r2SCAN gives Sc2Co3Al (R-3m) (remark: without LO-TO splitting) a highest phonon wavenumber at q = 0 (without LO–TO splitting) of 439 cm-1.

r2SCAN predicts that rhombohedral lithium gold hydride (LiAuH2) (R-3m) (-3% uniaxial strain along [11-20], other dimensions held) (remark: without LO-TO splitting) has a highest phonon wavenumber at q = 0 (without LO–TO splitting) of 2054 cm-1.

PBEsol gives orthorhombic TlNaSSe (I212121) (remark: without LO-TO splitting) a highest phonon wavenumber at q = 0 (without LO–TO splitting) of 274 cm-1.

PET-MAD-S 1.6 (machine-learned potential) gives monoclinic intermetallic Au3CuAg2 (C2/m) (remark: without LO-TO splitting) a highest phonon wavenumber at q = 0 (without LO–TO splitting) of 174 cm-1.

r²SCAN+D3(BJ) predicts that trigonal elemental selenium (P3121) (-2.25% biaxial strain in the (10-10) plane) (remark: without LO-TO splitting) has a highest phonon wavenumber at q = 0 (without LO–TO splitting) of 239 cm-1. Experiment gives unstrained Se (trigonal, P3121) a highest zone-centre phonon of 233 cm⁻¹ (vibrational spectroscopy).

r2SCAN predicts that CuIn (P63/mmc) (+3% uniaxial strain along [1-100], other dimensions held) (remark: without LO-TO splitting) has a highest phonon wavenumber at q = 0 (without LO–TO splitting) of 232 cm-1.

PET-OMat-S+D3(BJ) (machine-learned potential) gives monoclinic Co2SbAsS2 (P21) (+2% uniaxial strain along [001]) (remark: without LO-TO splitting) a highest phonon wavenumber at q = 0 (without LO–TO splitting) of 383 cm-1.

PBEsol predicts that monoclinic scandium indium yttrium nitride (Sc4InYN6) (C2/m) (remark: without LO-TO splitting) has a highest phonon wavenumber at q = 0 (without LO–TO splitting) of 614 cm-1.

r2SCAN predicts that orthorhombic FeAl (iron monoaluminide) (Imma) (remark: without LO-TO splitting) has a highest phonon wavenumber at q = 0 (without LO–TO splitting) of 379 cm-1.

PBEsol gives Ga3BP4 (R3m) (+2% uniaxial strain along [0001], other dimensions held) (remark: without LO-TO splitting) a highest phonon wavenumber at q = 0 (without LO–TO splitting) of 694 cm-1.

HSE03 gives Mo2CuAl (P4/mmm) (on the lattice of Ti2CuAl) (remark: without LO-TO splitting) a highest phonon wavenumber at q = 0 (without LO–TO splitting) of 344 cm-1.

MACE-MPA-0 (machine-learned potential) predicts that orthorhombic intermetallic TaIr (Cmmm) (remark: without LO-TO splitting) has a highest phonon wavenumber at q = 0 (without LO–TO splitting) of 166 cm-1.

PBEsol predicts that hexagonal barium palladium gold phosphide (Ba2PdAuP2) (P-6m2) (at 6 GPa) (remark: without LO-TO splitting) has a highest phonon wavenumber at q = 0 (without LO–TO splitting) of 303 cm-1.

PBEsol gives Al3BN2P2 (P-4m2) (+0.8% biaxial strain in the (001) plane) (remark: without LO-TO splitting) a highest phonon wavenumber at q = 0 (without LO–TO splitting) of 708 cm-1.

HSE06 predicts that rhombohedral ordered Cd0.2Zn0.8S0.6Te0.4 (R3m) (at 1 GPa) (remark: without LO-TO splitting) has a highest phonon wavenumber at q = 0 (without LO–TO splitting) of 337 cm-1.

r2SCAN gives trigonal Sc2O2Se (P-3m1) (-3% uniaxial strain along [0001]) (remark: without LO-TO splitting) a highest phonon wavenumber at q = 0 (without LO–TO splitting) of 525 cm-1.

vdW-DF3-opt1 predicts that trigonal Te (tellurium) (P3121) (+1.5% shear strain between [0001] and [1-100]) (remark: doubtful: it relaxed to a cell whose proportions differ from the given one's by over 8%; without LO-TO splitting) has a highest phonon wavenumber at q = 0 (without LO–TO splitting) of 126 cm-1. Experiment gives unstrained Te (P3221) a highest zone-centre phonon of 141 cm⁻¹ (Raman at room temperature).

PET-MAD-S 1.6+D3(BJ) (machine-learned potential) gives monoclinic Zn6Te5S (Cm) (+2% biaxial strain in the (001) plane) (remark: without LO-TO splitting) a highest phonon wavenumber at q = 0 (without LO–TO splitting) of 271 cm-1.

SG4 predicts that D022 Ni3V (remark: without LO-TO splitting) has a highest phonon wavenumber at q = 0 (without LO–TO splitting) of 279 cm-1.

vdW-DF3-opt1 predicts that rhombohedral CNH6F (R3m) (remark: without LO-TO splitting) has a highest phonon wavenumber at q = 0 (without LO–TO splitting) of 3057 cm-1.

PBEsol gives tetragonal ordered IrIn0.5Ga0.5 (P4/mmm) (remark: without LO-TO splitting) a highest phonon wavenumber at q = 0 (without LO–TO splitting) of 230 cm-1.

PBEsol gives hexagonal indium cadmium antimonide (InCdSb) (P63mc) (remark: without LO-TO splitting) a highest phonon wavenumber at q = 0 (without LO–TO splitting) of 123 cm-1.

MACE-MPA-0 (machine-learned potential) predicts that tetragonal intermetallic AgCu8 (I4/mmm) (remark: without LO-TO splitting) has a highest phonon wavenumber at q = 0 (without LO–TO splitting) of 209 cm-1.

r²SCAN+rVV10 predicts that alpha-lead monoxide (+1.5% uniaxial strain along [001]) (remark: without LO-TO splitting) has a highest phonon wavenumber at q = 0 (without LO–TO splitting) of 420 cm-1.

PBEsol gives hexagonal Cs3BO3 (cesium orthoborate) (P63/m) (remark: without LO-TO splitting) a highest phonon wavenumber at q = 0 (without LO–TO splitting) of 1191 cm-1.

PBEsol gives orthorhombic intermetallic Pt2AgZn (Pmm2) (remark: without LO-TO splitting) a highest phonon wavenumber at q = 0 (without LO–TO splitting) of 192 cm-1.

PBEsol gives rhombohedral ZnSiN2 (zinc silicon nitride) (R3m) (at 6 GPa) (remark: without LO-TO splitting) a highest phonon wavenumber at q = 0 (without LO–TO splitting) of 1026 cm-1.

PET-MAD-S 1.6 (machine-learned potential) predicts that SnGe8C3 (Pmm2) (remark: without LO-TO splitting) has a highest phonon wavenumber at q = 0 (without LO–TO splitting) of 683 cm-1.

r2SCAN predicts that cubic ordered Na0.5K0.5In0.5Ga0.5F3 (F-43m) (remark: without LO-TO splitting) has a highest phonon wavenumber at q = 0 (without LO–TO splitting) of 539 cm-1.

r2SCAN gives SrIn2P2 (R-3m) (remark: without LO-TO splitting) a highest phonon wavenumber at q = 0 (without LO–TO splitting) of 279 cm-1.

r2SCAN predicts that tetragonal zirconium cobalt arsenide (ZrCo2As2) (I4/mmm) (on the lattice of ZrCo2P2) (remark: without LO-TO splitting) has a highest phonon wavenumber at q = 0 (without LO–TO splitting) of 405 cm-1.

PET-OMat-S (machine-learned potential) gives monoclinic GaSb2BP4 (Pm) (remark: without LO-TO splitting) a highest phonon wavenumber at q = 0 (without LO–TO splitting) of 700 cm-1.